- Hf2Si (I4/mcm), off-center Cl on the Hf site: LAK + defect scattering theory (remark: not checked against measurements) Δρ0,avg/c in the dilute limit 80.5 μΩ cm per at.%
- nitrogen–bismuth neutral-atom pair in isolation, ΔE = E_pair − ΣE_atom, lowest electronic state identified: scalar-relativistic LDA (remark: not checked against measurements; lacks spin-orbit coupling, which matters here) interaction potential at an internuclear distance of 1.4 Å 5.700 eV, interaction potential at an internuclear distance of 1.5 Å 0.791 eV, interaction potential at an internuclear distance of 1.6 Å -2.110 eV, interaction potential at an internuclear distance of 1.8 Å -4.424 eV, interaction potential at an internuclear distance of 2 Å -4.445 eV
- a-Al2O3 (7.2 OH/nm²), surface O atom (bonded to 3 Al, and to Hf of the adsorbate; 1.8 Å below the adsorbate-free surface's top heavy atom) beside intact adsorbed HfF4, surface coverage 0.90 nm⁻²: r²SCAN+rVV10 (remark: one small patch, and a learned potential made the glass; the surface is metastable, as it has a lower form; a bond of the surface opens) shortest O–Al bond 1.85 Å, distance from O to its farthest bonded Al neighbor 1.93 Å, O–Hf bond length to the adsorbate 2.34 Å
- C49 TiSi2 (Cmcm): RPBE unit-cell parameter a 3.5697 Å, b 13.6729 Å, cell parameter along the c axis 3.5987 Å [expt.: TiSi2 (Cmcm): a = 3.55, b = 13.49, c = 3.55 Å (film, X-ray diffraction, on the paper's own axes)]